Simulation summary

Calculations on an ultrathin sheet of rhombohedral TiPbCl₆ in R3 (1L nanosheet) with HSE03 yield a theoretical smallest direct gap of 2.886 eV.
With DFT-r2SCAN, we obtain for a neutral vacant titanium site (next to 2 Ir, 4 Ni and 5 Si) in monoclinic Ni₃IrTi₄Si₄ in Pm (24-site supercell, all Δμ = 0 relative to the elemental phases) a formation energy of 3.8 eV.
Calculations on cubic Zr₃CeO₈ in Pm3̄m with MACE-MPA-0 (machine-learned potential) yield a bulk modulus of 223 GPa.
Calculations on the alpha-ThSi2-type strontium disilicide (100) surface (film 6.6 angstroms in thickness) with DFT-PBEsol yield a work function of 3.5 eV.
Calculations on C15b SnCu₄Mg with DFT-PBE yield a lattice constant a of 7.095 Å. In the lab, it shows a = 7.042 Å.
With DFT-PBEsol, we obtain for rhombohedral ordered CdSe₀.₂Te₀.₈ in R3m a lattice constant a of 4.521 Å, a lattice constant c of 55.32 Å, a density of 5.858 g/cm³, a mean distance to the nearest neighbour of 2.748 Å and a shortest distance between two atoms of 2.634 Å.
With revPBE+D3, we obtain for an ultrathin sheet of rhombohedral diantimony tritelluride in R3̄m (1L nanosheet) an electron affinity of 4.1 eV.
With DFT (LDA), we obtain for an ultrathin sheet of rhombohedral BiAuAsBr in R3m (3 layers thick) (remark: doubtful) a work function of 5.7 eV.